Simulation summary

diyttrium carbide (Y$_{2}$C) [R$\bar{3}$m, no. 166] (at p = 6 GPa) was studied in r2SCAN, where its resistivity from phonons at 300 K (in the basal plane) equals 45.88 μΩ cm, its resistivity from phonons at 300 K (along c) equals 107.5 μΩ cm, its electron-phonon coupling constant λ equals 0.303 and its electrons' mean free path at 300 K equals 3.810 nm. Experimentally, Y2C (R-3m) at ambient pressure has a resistivity of 217 μΩ cm (polycrystal, 300 K) and a resistivity of 446 μΩ cm (293 K).
Within r2SCAN, fcc Ca [Fm-3m] (-4.5% biaxial strain in the (001) plane) is found to have a resistivity from phonons at 300 K (in the basal plane) of 7.781 μΩ cm, a resistivity from phonons at 300 K (along c) of 7.376 μΩ cm, an electron-phonon coupling constant λ of 0.145 and an electrons' mean free path at 300 K of 19.38 nm. Measurements on unstrained Ca (Fm-3m) find a resistivity of 3.45 μΩ cm (given as electrical conductivity). Measurements on unstrained Ca (fcc, Fm-3m) find a resistivity of 3.43 μΩ cm.
hexagonal rhenium diboride (at p = 16 GPa) was studied in r2SCAN, where its resistivity from phonons at 300 K (in the basal plane) equals 10.63 μΩ cm, its resistivity from phonons at 300 K (along c) equals 2.466 μΩ cm, its electron-phonon coupling constant λ equals 0.218 and its electrons' mean free path at 300 K equals 20.38 nm.
fcc platinum (-3% isotropic strain within the (001) plane) was studied in r2SCAN, where its resistivity from phonons at 300 K (in the basal plane) equals 10.17 μΩ cm, its resistivity from phonons at 300 K (along c) equals 9.806 μΩ cm, its electron-phonon coupling constant λ equals 0.739 and its electrons' mean free path at 300 K equals 5.096 nm. As measured, unstrained Pt (Fm-3m) has a resistivity of 10.6 μΩ cm (wire) and an electron–phonon coupling constant of 0.6 (empirical, from tunnelling, Tc and specific heat). As measured, unstrained Pt (fcc, Fm-3m) has a resistivity of 9.81 μΩ cm (273 K).
Within PBEsol, WMo2 [P-3m1] is found to have a resistivity from phonons at 300 K (in the basal plane) of 5.443 μΩ cm, a resistivity from phonons at 300 K (along c) of 5.223 μΩ cm, an electron-phonon coupling constant λ of 0.365 and an electrons' mean free path at 300 K of 13.85 nm.
PtRu3 [P-6m2] was studied in PBEsol, where its resistivity from phonons at 300 K (in the basal plane) equals 8.444 μΩ cm, its resistivity from phonons at 300 K (along c) equals 16.30 μΩ cm, its electron-phonon coupling constant λ equals 0.381 and its electrons' mean free path at 300 K equals 6.891 nm.
AgAl$_{4}$ [I4/m, no. 87] (using the CuAl$_{4}$ cell parameters) was studied in PBEsol, where its resistivity from phonons at 300 K (in the basal plane) equals 5.120 μΩ cm, its resistivity from phonons at 300 K (along c) equals 4.279 μΩ cm, its electron-phonon coupling constant λ equals 0.395 and its electrons' mean free path at 300 K equals 15.85 nm.
ZrWN [P3m1, no. 156] (using the ZrWC cell parameters) was studied in PBEsol, where its resistivity from phonons at 300 K (in the basal plane) equals 26.87 μΩ cm, its resistivity from phonons at 300 K (along c) equals 20.21 μΩ cm, its electron-phonon coupling constant λ equals 0.557 and its electrons' mean free path at 300 K equals 5.004 nm.